Calculations on CaMgIn in No. 129 (P = 1 GPa) with GGA-PBEsol yield an average volume per atom of 26.5 Å³ per atom.
With PET-OMAD-S (machine-learned potential), we obtain for BaAg3Si in I4mm an average volume per atom of 22.3 Å³ per atom.
With r²SCAN+D3(BJ), we obtain for Sc2ZnO4 in No. 160 (P = 8 GPa) an average volume per atom of 11.6 Å³ per atom.
Calculations on Cd3Ir2Ag in No. 123 with HSE yield an average volume per atom of 17.2 Å³ per atom.
With SOGGA, we obtain for Pt2PdSn in P4/mmm an average volume per atom of 15.7 Å³ per atom.
Calculations on LiVF6 in No. 12 with r²SCAN+D3(BJ) yield an average volume per atom of 12.3 Å³ per atom.
With HSE, we obtain for CaAuZn2Sn in No. 107 an average volume per atom of 21.9 Å³ per atom.
With GGA-PBEsol, we obtain for V6CN5 in No. 164 an average volume per atom of 8.5 Å³ per atom.
Calculations on ordered Cd0.75Zn0.25Se in No. 121 with HSE yield an average volume per atom of 27.4 Å³ per atom.
Calculations on MoIr5Al4 in P4/mmm with HSE yield an average volume per atom of 13.5 Å³ per atom.
With GGA-PBEsol, we obtain for ordered Mg0.25Zn0.75O in No. 215 (P = 4 GPa) an average volume per atom of 11.5 Å³ per atom.
Calculations on PdSn in No. 194 with rSCAN yield an average volume per atom of 20.1 Å³ per atom. In the lab, PdSn (Pnma) shows a volume of 18.74 Å³/atom (diffraction).
With PET-OMat-S (machine-learned potential), we obtain for Co3NiTe8 in No. 148 an average volume per atom of 21.3 Å³ per atom.
Calculations on AuCdCuZn in No. 216 with MS2 yield an average volume per atom of 15.2 Å³ per atom.
Calculations on MgZn2O3 in I-4m2 (at 2 GPa) with PET-OMat-S (machine-learned potential) yield an average volume per atom of 12.1 Å³ per atom.
Calculations on Zr2CO in No. 160 with OFR2 yield an average volume per atom of 12.7 Å³ per atom.
Calculations on Lu2PdAg in No. 123 with r²SCAN yield an average volume per atom of 21.0 Å³ per atom.
With r²SCAN, we obtain for Ba6Se3TeS2 in No. 12 an average volume per atom of 36.7 Å³ per atom.
Calculations on Sc3HfZr2Ni6 in No. 12 (-1% biaxial strain parallel to (001)) with r²SCAN+rVV10 yield an average volume per atom of 15.6 Å³ per atom.
Calculations on Ga2Al3PN4 in No. 160 with PBEsol+D3(BJ) yield an average volume per atom of 12.2 Å³ per atom.
With MACE-MPA-0 (machine-learned potential), we obtain for ordered SnMnS1.5Te0.5 in No. 6 an average volume per atom of 27.0 Å³ per atom.
With r²SCAN, we obtain for Y2AuAg in No. 225 an average volume per atom of 23.3 Å³ per atom.
With PBE0, we obtain for SiC in No. 12 (-2.4% [100] uniaxial strain) an average volume per atom of 10.5 Å³ per atom. Measurements on unstrained SiC (24-layer polytype, R3m) find a volume of 10.37 Å³/atom (diffraction).
Calculations on Zn6S2Se3Te in No. 156 with GGA-PBEsol yield an average volume per atom of 22.2 Å³ per atom.